PBE+D3(BJ) predicts that WVS2Se2 [P-3m1] has a DOS near EF (about ±0.4 eV) of 0.251 states/eV per atom, a spin polarisation near the Fermi level of -13.58 % and a largest on-site spin moment of 0.781 μB.
PBE predicts that the strontium titanium tin oxide Sr₂TiSnO₆ [Fm3̄m] has a calculated Eg (direct) of 3.189 eV.
PBE predicts that the yttrium scandium indium nitride YScInN₃ [Imm2] has an incompressibility of 167 GPa.
HSE06@PBE gives Al₂GaP₂As [Imm2] a calculated band gap Eg of 2.11 eV.
Experimentally, CdGa2Te4 (I-4) has a density of 5.63 g/cm³ (defect chalcopyrite, 298 K) and a = 6.093, c = 11.81 Å (thiogallate). PBEsol predicts that defect chalcopyrite CdGa2Te4 [I-4] has a density ρ of 5.763 g cm⁻³, a nearest-neighbor distance averaged over all atoms of 2.658 Å, a unit-cell edge length a of 6.103 Å, a unit-cell edge length c of 11.79 Å and a mean distance d_avg of the 3 nearest atoms from the Te site of 2.694 Å.
HSE06@PBE predicts that a sheet of Hf3S5Te has a calculated band gap Eg of 1.73 eV.
PBE gives the zirconium tungsten sulfide ZrWS₂ [Pmm2] ([010] axis strained uniaxially by -2%) a longest S–neighbour distance in the first coordination sphere of 2.578 Å and a strain averaged over the two transverse directions of 0.718 %.
In the lab, unstrained CuLaOSe (P4/nmm) shows a band gap of 2.82 eV. GW (G0W0@PBE) gives CuLaOSe [P4/nmm] (at the lattice parameters of LaCuOTe) a calculated Eg (direct) of 1.533 eV.